{"formula": "BaCaZn2Ge2", "sg": "P-3m1", "xc": "MACE-MPA-0 (machine-learned potential)", "elastic stiffness coefficient c44 [GPa]": 31.19, "Voigt-Reuss-Hill Poisson ratio ν_VRH": 0.260, "aggregate compressional wave velocity VP [km s⁻¹]": 3.697, "transverse wave speed cT in a polycrystalline solid [km s⁻¹]": 2.107, "θD from elastic constants [K]": 239.8}
{"formula": "MoAs", "sg": "P-6m2", "case": "-3% uniaxial strain along [0001]", "xc": "PBEsol", "N(E) within ~0.2 eV of EF [states/eV per atom]": 0.509, "mean Fermi speed [10⁵ m/s]": 4.971, "polarization-averaged intraband plasma energy [eV]": 4.914, "ωp (basal plane) [eV]": 4.732, "free-carrier plasma energy in the c direction [eV]": 5.258, "direction-averaged ρλ [10⁻¹⁶ Ω m²]": 11.84}
{"formula": "BeMn3O6", "sg": "R3", "xc": "PBEsol", "magnetic moment [μB per atom]": 0.1}
{"formula": "Na2ZnGeCl6", "sg": "R3", "xc": "r2SCAN", "E_form [eV atom⁻¹]": -1.5}
{"formula": "As₄O₅", "sg": "No. 11", "xc": "LDA", "theoretical energy band gap [eV]": 1.8}
{"formula": "Sn₂Cd₂STe₂Se", "sg": "No. 6", "case": "lattice parameters set to Sn₂Ge₂STe₂Se values", "xc": "r2SCAN", "N(E) within ~0.2 eV of EF [states/eV per atom]": 0.091}
{"formula": "WNbC", "sg": "P-3m1", "xc": "PBEsol", "in-plane ρ0 × λ (⊥ c) [10⁻¹⁶ Ω m²]": 11.06, "product of resistivity and electron mean free path along the c direction [10⁻¹⁶ Ω m²]": 10.69, "Voigt-Reuss-Hill Poisson ratio ν_VRH": 0.266, "aggregate compressional wave velocity VP [km s⁻¹]": 6.273, "transverse wave speed cT in a polycrystalline solid [km s⁻¹]": 3.542, "θD from elastic constants [K]": 498.5}
{"formula": "YSi₂TaSe₈", "sg": "No. 119", "xc": "HSE06", "theoretical minimum vertical band gap [eV]": 1.225, "directionally averaged hole effective mass (harmonic mean) [m0]": 0.843}
{"formula": "Sr₂CaAg₃", "sg": "No. 123", "xc": "PBEsol", "E_form [eV atom⁻¹]": -0.2}
{"formula": "Fe₆BGe₂", "sg": "No. 189", "xc": "HSE06", "E_form [eV atom⁻¹]": 0.0}
{"formula": "ordered BeSe₀.₅Te₀.₅", "sg": "No. 122", "case": "(100) biaxial strain, ε = +0.75%", "xc": "r2SCAN", "volume [Å³/atom]": 20}
{"formula": "CdPb3SSeTe2", "sg": "Cm", "xc": "r2SCAN", "E_form [eV atom⁻¹]": -0.6}
{"formula": "trigonal Cs₃Bi₂Br₉", "case": "(0001) biaxial strain, ε = -3%", "xc": "r2SCAN", "E_strain [meV/atom]": 5.712, "average in-plane normal stress (+ tensile, − compressive) [GPa]": -0.837}
{"formula": "BaPtCuZn", "sg": "R3m", "xc": "PBEsol", "remark": "without LO-TO splitting", "ω_max(Γ) [cm-1]": 216}
{"formula": "zircon-type ScVO4", "sg": "I41/amd", "xc": "PBEsol", "volume [Å³/atom]": 12, "observed": "volume 11.79 Å³/atom (296 K, diffraction)"}
{"formula": "Ba₄Zn₃AgGe₄", "sg": "No. 121", "xc": "r2SCAN", "theoretical energy band gap [eV]": 0.0}
{"formula": "LiTiTe₂", "sg": "No. 164", "case": "lattice parameters set to LiScTe₂ values", "xc": "HSE06", "remark": "without LO-TO splitting", "ω_max(Γ) [cm-1]": 269}
{"formula": "Au6AgPd", "sg": "Cmmm", "case": "on the lattice of Au6LiAg", "xc": "MS-B86bl", "N(E) within ~0.2 eV of EF [states/eV per atom]": 0.326}
{"formula": "RbNaCdO₂", "sg": "No. 12", "xc": "r2SCAN", "lowest zone-centre optic mode frequency (negative when imaginary) [cm-1]": 49.14}
{"formula": "Ag₉Li", "sg": "No. 123", "xc": "r2SCAN+SOC", "remark": "doubtful", "N(E) within ~0.2 eV of EF [states/eV per atom]": 0.243}
{"formula": "CoRh₃O₈", "sg": "No. 166", "xc": "r2SCAN+D3(BJ)", "theoretical energy band gap [eV]": 0.0}
{"formula": "ScSbSe", "sg": "P4/nmm", "case": "+4.5% uniaxial strain along [001], other dimensions held", "xc": "WC", "N(E) within ~0.2 eV of EF [states/eV per atom]": 0.451}
{"formula": "Cs₂Rb₂NaAg₃S₄", "sg": "No. 42", "xc": "MVS", "theoretical energy band gap [eV]": 2.0}
{"formula": "L21 Co₂MnGa", "case": "under uniaxial strain of +1.5% in the [111] direction", "xc": "HSE06", "remark": "doubtful; without LO-TO splitting", "ω_max(Γ) [cm-1]": 253, "observed": "Co2MnGa (Fm-3m): highest zone-centre phonon 260 cm⁻¹ (film, room-temperature infrared reflectance and transmittance)"}